Calculated properties

| compound | symmetry | system | theory | remark | average volume per atom [Å^3/atom] | measured |
|---|---|---|---|---|---|---|
| HfTaTeSSe<sub>2</sub> | Pm | - | rVV10 | - | 24.6 | - |
| MgTiH<sub>6</sub> | R-3 | - | DFT (PBEsol) | - | 8.1 | - |
| TiZnIn<sub>2</sub> | P4/mmm | - | optB86b-vdW | - | 18.6 | - |
| U<sub>2</sub>RuGa<sub>8</sub> | P4/mmm | - | hybrid DFT (HSE06) | not the ground state; doubtful | 18.9 | volume = 18.53 Å³/atom (diffraction) |
| NiRuCu<sub>3</sub> | Imm2 | - | DFT (PBEsol) | - | 11.6 | - |
| α-hexacelsian (barium aluminosilicate) | - | - | SevenNet-l3i5 (machine-learned potential) | - | 15.1 | BaAl2Si2O8 (P21/c): volume = 14.35 Å³/atom (diffraction) |
| Ti<sub>3</sub>Co<sub>2</sub>Au<sub>3</sub> | P-62m | - | PET-OMAD-S (machine-learned potential) | - | 14.5 | - |
| Sr<sub>2</sub>Pd<sub>4</sub>As<sub>3</sub> | I-4m2 | -1% isotropic strain within the (001) plane | DFT (PBEsol) | - | 20.1 | - |
| ZrSeTe | P2<sub>1</sub>/m | - | rev-vdW-DF2 | - | 28.0 | - |
| BaAuBi | P6<sub>3</sub>/mmc | - | hybrid DFT (HSE06) | - | 33.1 | volume = 31.84 Å³/atom (diffraction) |
| In<sub>2</sub>Ga<sub>3</sub>N<sub>5</sub> | Cm | - | DFT (r2SCAN) | - | 13.0 | - |
| NiPt3O8 | P-3m1 | +1.5% biaxial strain in the (0001) plane | rev-vdW-DF2 | - | 11.4 | - |
| NaInTiF6 | P312 | - | DFT (PBEsol) | - | 16.9 | - |
| Rb3RhClF5 | Cm | - | hybrid DFT (HSE06) | - | 25.2 | - |
| Sm<sub>2</sub>Fe<sub>6</sub>Si<sub>3</sub> | Amm2 | - | DFT (PBE) | - | 15.5 | - |
| Na<sub>2</sub>AsGeH | P2<sub>1</sub>/m | - | rev-vdW-DF2 | - | 20.3 | - |
| Ar | Fm-3m | at 4 GPa | HSE06+D3 | - | 27.4 | - |
| SnCdO<sub>2</sub> | P2<sub>1</sub>/m | - | DFT (r2SCAN) | - | 17.2 | - |
| Pd10SeS7 | P1 | +2% uniaxial strain along [010] | DFT (r2SCAN) | - | 17.1 | - |
| W2Ru7Ir | P3m1 | - | SevenNet-0 (machine-learned potential) | - | 14.6 | - |
| SrNiPdGeSi | Pma2 | - | MACE-MPA-0 (machine-learned potential) | - | 18.3 | - |
| Y<sub>3</sub>IrO | R-3c | - | DFT (r2SCAN) | - | 20.2 | - |
| YZrFeGe<sub>2</sub> | C2/m | - | DFT (PBEsol) | - | 17.7 | - |
| NaCoC<sub>4</sub>O<sub>4</sub> | I-4m2 | - | DFT (r2SCAN) | - | 14.9 | NaCoC4O4 (Pbcm): volume = 17.49 Å³/atom (diffraction) |